According to PET-OMat-S (machine-learned potential), ordered Cd0.5Zn0.5Sb2 (space group F222, no. 22) has an average volume per atom of 30.7 A^3/atom.
At the PET-OMAD-S+D3(BJ) (machine-learned potential) level, Al4InN6Sc (space group Cm, no. 8) shows an average volume per atom of 11.5 A^3/atom.
According to PBEsol, ordered In0.5Ga0.25Al0.25Sb0.75As0.25 (space group Cm, no. 8) has an average volume per atom of 30.0 A^3/atom.
At the PBEsol level, PdNiSn2 (space group Pmn21) shows an average volume per atom of 17.7 A^3/atom.
At the MACE-MPA-0 (machine-learned potential) level, gold (space group I4/mmm, no. 139) shows an average volume per atom of 18.2 A^3/atom. In experiments on Au (Fm-3m), the volume is 16.96 Å³/atom (diffraction).
At the r2SCAN level, OS5W2 (space group I4/mmm, no. 139) shows an average volume per atom of 22.9 A^3/atom.
At the PET-OMat-S (machine-learned potential) level, TiTaCo2Si2 (space group Pmn21) shows an average volume per atom of 13.2 A^3/atom.
According to PBE, IrO3Ti (space group R3c, no. 161) has an average volume per atom of 11.0 A^3/atom.